Calculated properties

We ran r2SCAN meta-GGA on the point defect In_Au (3-fold site) in trigonal Sr2Au6Ge3 in P31m, #157 (1 in every 18 substituted) and found that its lattice parameter a is 7.905 Å, its unit-cell parameter c is 4.577 Å, its average distance from the dopant site to its 3 nearest neighbors is 2.830 Å and its relative variation of the volume per atom is 1.736 %.
We ran DFT (PBEsol) on W4Mo3 in C2/m and found that its mean atomic volume is 15.5 Å^3/atom.
When the (11-20) trigonal MgLaNi2Si2 surface in P-3m1, #164 (film thickness 6.1 Å) is calculated with r2SCAN meta-GGA, the E_vac − EF is 3.90 eV.
When the point defect Al_Mg (next to 6 Ga and 6 Mg) in hexagonal Mg2Ga in P-62m, #189 (1 in every 24 substituted) is calculated with PET-OMAD-S (machine-learned potential), the ΔE_sub is 0.22 eV.
We ran DFT (PBEsol) on the point defect V_Ag^0 (next to 8 Ag and 4 Al) in tetragonal Ag6InAl in P4/mmm, #123 (calculated in a cell of 32 atoms) and found that its electronic DOS in a window of about ±0.4 eV centered on the Fermi energy is 0.320 states/eV per atom.
When the point defect V_Pt^0 in tetragonal BaPtGa3 in I4mm, #107 (calculated in a cell of 25 atoms) is calculated with DFT (PBEsol), the electronic DOS in a window of about ±0.4 eV centered on the Fermi energy is 0.485 states/eV per atom.
In experiments on GdNbO4 (C2/c), the band gap is 4.93 eV (monoclinic fergusonite, powder, UV-vis diffuse reflectance). When GdNbO4 in C2/c is calculated with DD-RSH-CAM, the calculated maximum gap around the Fermi energy is 6.155 eV, the calculated HOMO-LUMO gap is 6.155 eV and the highest spin magnetic moment among all atomic sites is 6.988 Bohr magnetons.
When the point defect Al_As^0 (site 2 of 2) in tetragonal Al4PAs3 in I-42m, #121 (calculated in a cell of 64 atoms) is calculated with WC, the calculated maximum gap around the Fermi energy is 0.274 eV and the calculated HOMO-LUMO gap is 0.000 eV.